Simulation summary

Experiment gives TiO2 (rutile, P42/mnm) at ambient pressure a highest zone-centre phonon of 826 cm⁻¹ (Raman). GGA-PBEsol predicts that TiO2 (space group P63/mmc, hexagonal) (at a pressure of 2 GPa) (remark: without LO-TO splitting) has a highest zone-center phonon of 1034 cm⁻¹.

GGA-PBEsol predicts that CuAg2BaF8 (space group I-4, tetragonal) (at a pressure of 15 GPa) has a calculated band gap of 0.00 eV.

r²SCAN gives Sc2PtAl4Sn2 (space group I4/mmm) a calculated band gap of 0.00 eV.

PET-MAD-S 1.6+D3(BJ) (machine-learned potential) gives HgCu2SiS4 (space group I-42m, tetragonal) a shear modulus (Hill average) of 27.81 GPa, a Young's modulus (Hill average) of 74.64 GPa, an elastic constant C11 of 105.0 GPa, an elastic constant C12 of 72.18 GPa, an elastic constant C13 of 65.99 GPa and an elastic constant C33 of 93.53 GPa.

MS-B86bl predicts that Pb4MnNi3La2 (space group P-4m2, tetragonal) (remark: not the ground state; doubtful: it includes the strain energy of another functional's geometry) has a formation energy of -0.27 eV per atom.

B1WC gives Y2CF2 (space group P-3m1) a calculated smallest direct gap of 2.182 eV.

Stillinger-Weber (force field) predicts that HgZn4S3Se2 (space group Imm2) has a shear modulus (Hill average) of 27.49 GPa, a Young's modulus (Hill average) of 73.56 GPa, a Poisson's ratio (Hill average) of 0.338, a longitudinal speed of sound in a polycrystal of 4.567 km/s, a transverse speed of sound in a polycrystal of 2.259 km/s and an elastic Debye temperature of 269.1 K.

WC predicts that Co3Mn2Ge (space group P-3m1, trigonal) (remark: doubtful: it includes the strain energy of another functional's geometry) has a formation energy of -0.17 eV per atom.

rMS-RPBEl gives ReGe (space group P213, cubic) a density of states within about 0.2 eV of the Fermi level of 0.701 states/eV per atom.

r²SCAN predicts that NiCoW2Nb4 (space group R-3m, rhombohedral) has a magnetic moment of 0.33 μB per atom.

GGA-PBEsol gives Ba4ZnAg2Al (space group C2) a formation energy of -0.18 eV per atom.

MVS gives C16H4Br4N4 (space group P-1) (remark: doubtful) an electron effective mass of 3.23 electron masses.

AM05 predicts that SnZnO3 (space group I4/mcm, tetragonal) has a lowest optical phonon at the zone centre (negative if imaginary) of -315.0 cm⁻¹.

GGA-PBEsol gives CdGaFe6 (space group P4/mmm, tetragonal) a density of states within about 0.2 eV of the Fermi level of 0.723 states/eV per atom, a spin polarisation near the Fermi level of -35.86 % and a largest spin moment on one atom of 2.548 μB.

vdW-DF2 gives Sn2HfBr8 (space group C2/m) an electron effective mass of 0.62 electron masses.

DD-r2SCANH predicts that AuKC2N2 (space group R-3m, rhombohedral) has a calculated band gap of 6.77 eV.